{"compound": "CsLaP4O12", "space_group": "P21", "method": "MS2", "volume [Å³/atom]": 16.4, "measured": "volume = 16.23 Å³/atom (293 K, diffraction)"}
{"compound": "orthorhombic cesium erbium zinc selenide (CsErZnSe₃)", "space_group": "#63", "method": "B3LYP", "volume [Å³/atom]": 32.2, "measured": "volume = 29.45 Å³/atom (153 K, diffraction)"}
{"compound": "full-Heusler Ru₂VSi", "method": "PET-OMATPES (a learned potential that was trained on r2SCAN), at its own relaxed structure and not DFT's", "volume [Å³/atom]": 12.9}
{"compound": "cotunnite (PbCl2)", "space_group": "Pnma", "method": "r2SCAN", "volume [Å³/atom]": 26.7, "measured": "volume = 25.91 Å³/atom (diffraction)"}
{"compound": "zabuyelite (Li2CO3)", "space_group": "C2/c", "method": "PBE0", "volume [Å³/atom]": 9.8, "measured": "volume = 9.74 Å³/atom (diffraction)"}
{"compound": "B2 RhAl", "space_group": "#221", "method": "r2SCAN", "volume [Å³/atom]": 13.2}
{"compound": "monoclinic tungsten chloride (WCl₄)", "space_group": "#12", "method": "MACE-MPA-0 (a learned potential that was trained on PBE), at its own relaxed structure and not DFT's", "remark": "in space group Immm", "volume [Å³/atom]": 28.8}
{"compound": "1T-TiSe₂", "method": "r2SCAN+rVV10", "volume [Å³/atom]": 22.1, "measured": "volume = 21.80 Å³/atom (diffraction)"}
{"compound": "L12 FePd3", "space_group": "Pm-3m", "method": "BLYP", "volume [Å³/atom]": 15.6}
{"compound": "orthorhombic Pb₄V₂O₄(Se₂O₅)(SeO₃)₄", "space_group": "#43", "method": "BLYP", "volume [Å³/atom]": 17.8, "measured": "volume = 15.07 Å³/atom (296 K, diffraction)"}
{"compound": "half-Heusler DyNiSb", "method": "PBE+U", "volume [Å³/atom]": 21.6, "measured": "volume = 20.92 Å³/atom (diffraction)"}
{"compound": "orthorhombic ruthenium silicide (Ru₂Si₃)", "space_group": "#60", "method": "r2SCAN", "volume [Å³/atom]": 13.7, "measured": "volume = 13.45 Å³/atom (diffraction)"}
{"compound": "tetragonal barium terbium niobium oxide (Ba₂TbNbO₆)", "space_group": "#87", "method": "revPBE+D3", "volume [Å³/atom]": 15.2, "measured": "volume = 15.19 Å³/atom (diffraction)"}
{"compound": "tetragonal Na₂MnGe₂Se₆", "space_group": "#140", "method": "r2SCAN", "volume [Å³/atom]": 26.8, "measured": "volume = 26.19 Å³/atom (153 K, diffraction)"}
{"compound": "rock-salt LaSe", "space_group": "Fm-3m", "method": "PBE+D3", "volume [Å³/atom]": 27.5, "measured": "volume = 27.60 Å³/atom (diffraction)"}
{"compound": "cubic intermetallic ScCo₂", "space_group": "#227", "method": "r2SCAN0", "volume [Å³/atom]": 15.4, "measured": "volume = 13.63 Å³/atom (diffraction)"}
{"compound": "alpha-Bi₂Mo₃O₁₂", "method": "revPBE+D3", "remark": "D3 may have made this false; it relaxed far from the starting structure", "volume [Å³/atom]": 14.5, "measured": "volume = 13.99 Å³/atom (diffraction)"}
{"compound": "tetragonal calcium tungsten oxide (CaWO₄)", "space_group": "#88", "method": "PBE", "volume [Å³/atom]": 13.5, "measured": "volume = 13.02 Å³/atom (298 K, diffraction)"}
{"compound": "LuAg2", "space_group": "I4/mmm", "method": "HSE06", "volume [Å³/atom]": 20.7}
{"compound": "α-Cd3P2", "space_group": "P42/nmc", "method": "r2SCAN+D3", "volume [Å³/atom]": 23.4, "measured": "Cd3P2 (Pn-3m): volume = 22.25 Å³/atom (diffraction)"}
{"compound": "B20 PtAl", "space_group": "#198", "method": "vdW-DF-cx", "volume [Å³/atom]": 14.5}
{"compound": "otavite (CdCO3)", "space_group": "R-3c", "method": "RPBE", "volume [Å³/atom]": 12.6, "measured": "volume = 11.39 Å³/atom (diffraction)"}
{"compound": "ReSi", "space_group": "P213", "method": "r2SCANh", "volume [Å³/atom]": 13.4, "measured": "volume = 13.61 Å³/atom (diffraction)"}
{"compound": "Cs2Sb", "space_group": "Pnma", "method": "PBE", "remark": "it relaxed far from the starting structure", "volume [Å³/atom]": 51.1, "measured": "volume = 46.27 Å³/atom (diffraction)"}